Task: estimate the HSEsol result for ZrSiO4 (I41/amd).
Answer: calculated energy gap 6.5 eV
When ZrSiO4 (I41/amd) is measured, the band gap is 7.1 eV (estimate from synchrotron-excited luminescence spectra).

Q: What does GW (G₀W₀@PBE) give for B1 magnesium sulfide?
A: The calculated energy gap is 4.2 eV.

Q: What does DFT (LDA) give for CdCl2-type cadmium bromide (+4.5% uniaxial deformation along [11-20], cell otherwise fixed)?
A: The effective mass of electrons is 0.24 m_0.

Task: estimate the DFT-PBEsol result for NbRh3 (Pm-3m).
Answer: C44 203.4 GPa, VRH Poisson's ratio 0.254, polycrystalline longitudinal elastic wave velocity vl 6.572 km s⁻¹, polycrystalline shear wave velocity 3.775 km s⁻¹ and Debye temperature from elastic wave velocities 515.5 K

Task: estimate the PET-OMAD-S (machine-learned potential) result for NaHF2 (R-3m).
Answer: C44 7.43 GPa, VRH Poisson's ratio 0.338, polycrystalline longitudinal elastic wave velocity vl 4.670 km s⁻¹, polycrystalline shear wave velocity 2.310 km s⁻¹ and Debye temperature from elastic wave velocities 336.2 K

Q: What does DFT-PBEsol give for TiTaMo2 (P4mm)?
A: The bulk elastic modulus is 205 GPa.

Task: estimate the DFT-PBE result for hcp magnesium.
Answer: density of electronic states g(E) within roughly 0.2 eV on either side of the Fermi level 0.417 states/eV per atom, average electron speed at the Fermi level 9.952 10⁵ m/s, direction-averaged ωp 7.743 eV, free-carrier plasma energy in the ab plane 7.596 eV, unscreened plasma frequency along c 8.027 eV and orientation-averaged ρλ product 9.412 10⁻¹⁶ Ω m²

Task: estimate the DFT-PBEsol result for ZrWC (P3m1).
Answer: Debye temperature from elastic wave velocities 340.7 K

Task: estimate the AM05 result for MgGeN2 (magnesium germanium nitride) (P3m1) (+1.5% (0001) biaxial strain).
Answer: E_strain 4.690 meV atom⁻¹ and average in-plane stress (tensile positive) 4.049 GPa

Q: What does WC give for B6P (boron subphosphide) (R-3m) (+1.2% (0001) biaxial strain)?
A: The calculated energy gap is 2.3 eV.
Measurements on unstrained B6P (boron carbide type, R-3m) find a band gap of 3.3 eV (300 K, indirect, E perpendicular to c, optical absorption).

Task: estimate the DFT-r2SCAN result for Mo (molybdenum) (+3% axial strain in the [111] direction).
Answer: ρλ figure of merit for basal-plane transport 6.376 10⁻¹⁶ Ω m², ρλ product along [001] 6.258 10⁻¹⁶ Ω m², E_strain 11.39 meV atom⁻¹ and uniaxial tensile stress (negative in compression) 7.052 GPa

Task: estimate the DFT-PBEsol result for alpha-N2SZr2 ((0001) plane strained biaxially by +3%, remaining dimensions unchanged).
Answer: E_strain 31.42 meV atom⁻¹ and average in-plane stress (tensile positive) 11.01 GPa

Q: What does DFT-PBE give for TaWC (P3m1)?
A: The ρλ figure of merit for basal-plane transport is 11.80 10⁻¹⁶ Ω m² and the ρλ product along [001] is 10.01 10⁻¹⁶ Ω m².

Task: estimate the GLLB-SC result for rock-salt calcium sulfide (+1.5% (001) biaxial strain).
Answer: hole effective mass (harmonic mean over directions) 0.608 m_0

Q: What does DFT-r2SCAN give for RuO2 (P42/mnm) (+3% biaxial strain in the (001) plane)?
A: The density of electronic states g(E) within roughly 0.2 eV on either side of the Fermi level is 0.612 states/eV per atom, the E_strain is 23.85 meV atom⁻¹ and the average in-plane stress (tensile positive) is 11.70 GPa.

Task: estimate the DFT-PBE result for CdTe (cadmium telluride) (+0.5% (001) biaxial strain).
Answer: E_strain 0.220 meV atom⁻¹ and average in-plane stress (tensile positive) 0.190 GPa

Q: What does DFT-PBEsol give for IrTa2W (P4/mmm) (remark: doubtful)?
A: The average electron speed at the Fermi level is 4.457 10⁵ m/s.

Task: estimate the PET-OMat-S (machine-learned potential) result for CHfNTa (P4/mmm).
Answer: V/N 11 A^3/atom

Q: What does DFT-PBE give for diamond (carbon) (+0.8% axial strain in the [001] direction) (remark: without LO-TO splitting)?
A: The highest phonon wavenumber at q = 0 (without LO–TO splitting) is 1295 cm^-1.
In the lab, unstrained C (diamond, Fd-3m) shows a highest zone-centre phonon of 1332 cm⁻¹ (single crystal, T2g, Raman).

Task: estimate the DFT-PBEsol result for 2H-silver (remark: without LO-TO splitting).
Answer: highest phonon wavenumber at q = 0 (without LO–TO splitting) 178 cm^-1

Q: What does DFT-PBEsol give for Bi2ClO4Y (P4/mmm)?
A: The V/N is 16 A^3/atom.
Experimentally, Bi2ClO4Y (P4/mmm) has a volume of 16.46 Å³/atom (diffraction).

Task: estimate the DFT-PBEsol result for alpha-alane (aluminum hydride) (at 3 gigapascals) (remark: without LO-TO splitting).
Answer: highest phonon wavenumber at q = 0 (without LO–TO splitting) 1953 cm^-1

Q: What does DFT-PBEsol give for TiB2 (P6/mmm) (on the lattice of MgB2)?
A: The average nearest-neighbour interatomic distance is 2.009 Å and the avg. NN distance at the Ti site (12 neighbors) is 2.485 Å.

Task: estimate the DFT-PBEsol result for MgGeAs2 (magnesium germanium arsenide) (I-42d).
Answer: C33 67.42 GPa, C44 36.25 GPa, VRH Poisson's ratio 0.310, polycrystalline longitudinal elastic wave velocity vl 4.660 km s⁻¹, polycrystalline shear wave velocity 2.445 km s⁻¹ and Debye temperature from elastic wave velocities 279.7 K